Calculated properties

As measured, ZrO2 (P21/c) has a volume of 11.74 Å³/atom (diffraction). With GGA-PBE, we obtain for anatase-type zirconia an atomic volume of 14.6 Å3/atom.

Calculations on FeCoB (Ima2, orthorhombic) (under biaxial strain of +3% in the (001) plane) with GGA-PBEsol yield a cell length a of 4.272 angstrom, a cell parameter along the b axis of 5.125 angstrom, a c of 4.852 angstrom, a ρ of 7.853 g/cm^3, a mean nearest-neighbour distance of 2.114 angstrom and a minimum distance from B to its nearest neighbors of 2.104 angstrom.

With GGA-PBEsol, we obtain for Sc$_2$Y$_2$AlN$_5$ (R3m, rhombohedral) (under biaxial strain of +1.5% in the (0001) plane) an atomic volume of 12.1 Å3/atom.

With PBE+U, we obtain for ordered CuAl$_{0.5}$Ga$_{0.5}$O$_2$ (P-3m1, trigonal) an atomic volume of 10.8 Å3/atom.

Calculations on Sn3SSe5 (P3m1) with PET-OMat-S+D3(BJ) (machine-learned potential) yield an E$_f$ of -0.40 eV atom⁻¹.

Calculations on HfPt$_3$Te$_8$ (C2/m, monoclinic) with r2SCAN+rVV10 (remark: doubtful: it relaxed to a cell whose proportions differ from the given one's by over 8%) yield a density of states within about 0.4 eV of the Fermi energy of 0.309 states/eV per atom, a Hill shear modulus of 15.54 GPa, a Hill-averaged Young's modulus of 39.86 GPa and a Poisson's ratio (Voigt–Reuss–Hill average) of 0.282.

With r²SCAN, we obtain for NiAuSn$_8$ (C222, orthorhombic) (under biaxial strain of +1% in the (001) plane) (remark: doubtful) a strain energy of 2.035 meV atom⁻¹.

With PET-OMat-S (machine-learned potential), we obtain for HfTiN2 (P4/mmm) a bulk elastic modulus of 261 GPa.